| Crystal | Space group | System | Method | Result | experimental value |
|---|---|---|---|---|---|
| NiPtSmSi₂ | I4mm | - | DFT-PBEsol | formation energy from the elements -0.85 eV per atom | - |
| bismuth iron oxide (BiFeO₃) | R3m | under 4 GPa | MACE-MPA-0 (machine-learned potential) | atomic volume 13.1 Å³/atom | BiFeO3 (R3c) at ambient pressure: volume = 12.47 Å³/atom (295 K, diffraction) |